First-principles data

Pb in Fd-3m, at 1.5 GPa by r²SCAN+rVV10 → atomic volume 39.2 Å³ per atom [measured: Pb (Fm-3m) at ambient pressure: volume = 30.32 Å³/atom (diffraction)]
MgZnSe2 in P3m1, +2.4% biaxial strain in the (0001) plane by PET-OMAD-S (machine-learned potential) → atomic volume 24.9 Å³ per atom
Bi4O4SeTe in C2/m by MACE-MPA-0 (machine-learned potential) → atomic volume 19.8 Å³ per atom
Pt5Pd3Si8 in Pm by GGA-PBE → atomic volume 15.3 Å³ per atom
titanium dioxide (TiO2) in P6_222 by SevenNet-l3i5 (machine-learned potential) → atomic volume 20.2 Å³ per atom [measured: TiO2 (P42/mnm): volume = 10.38 Å³/atom (diffraction)]
Ni7PtSi8 in Cm by GGA-PBE → atomic volume 12.6 Å³ per atom
In3PAsSb in Cm by PET-OMat-S (machine-learned potential) → atomic volume 30.7 Å³ per atom
Ga7PAs6 in R3m, -2.4% isotropic strain within the (0001) plane by GGA-PBE → atomic volume 22.4 Å³ per atom
8H-zinc sulfide, -4.5% isotropic strain within the (0001) plane by Stillinger-Weber (force field) → atomic volume 19.1 Å³ per atom [measured: unstrained ZnS (8-layer polytype, P63mc): volume = 19.71 Å³/atom (diffraction)]
TaRhCo2 in P4/mmm, +0.75% biaxial strain in the (100) plane by GGA-PBEsol → atomic volume 12.6 Å³ per atom
Ga2InAlSb4 in P3m1 by PBE+D3 → atomic volume 31.3 Å³ per atom
Zr2SnSr3O9 in Cmmm, under 12 GPa by r²SCAN → atomic volume 13.2 Å³ per atom
CsNaVO3 in Cmcm by PBE+U → atomic volume 16.4 Å³ per atom
Sn3HfO8 in Immm by SevenNet-l3i5+D3(BJ) (machine-learned potential) → atomic volume 12.5 Å³ per atom
ordered InSb0.25As0.75 in P-43m by MS2 → atomic volume 29.7 Å³ per atom
PbCa3 in Pm-3m, -2% isotropic strain within the (110) plane by PET-OMat-S (machine-learned potential) → atomic volume 32.0 Å³ per atom
ordered ZnSe0.5Te0.5 in P3m1 by PBEsol+D3 → atomic volume 24.3 Å³ per atom
K4HgP2 in R-3m by SevenNet-l3i5 (machine-learned potential) → atomic volume 36.6 Å³ per atom [measured: volume = 35.78 Å³/atom (diffraction)]
tetragonal WO3 in P4/ncc by r²SCAN → atomic volume 13.5 Å³ per atom [measured: volume = 13.74 Å³/atom (diffraction)]
LaGdO3 in P3m1, +2% biaxial strain in the (0001) plane by MACE-MPA-0 (machine-learned potential) → atomic volume 15.8 Å³ per atom
ordered In0.4Ga0.6P in R3m, -2.25% isotropic strain within the (0001) plane by GFN1-xTB (tight binding) → atomic volume 23.0 Å³ per atom
Ta2O5 in Pbam by SevenNet-0 (machine-learned potential) → atomic volume 18.0 Å³ per atom [measured: Ta2O5 (Pmmm): volume = 12.73 Å³/atom (diffraction)]
Ge3C in P-4m2 by PET-OMAD-S (machine-learned potential) → atomic volume 16.7 Å³ per atom
ordered Ta0.5Nb0.5N in P-6m2, under 12 GPa by PET-MAD-S 1.6 (machine-learned potential) → atomic volume 10.2 Å³ per atom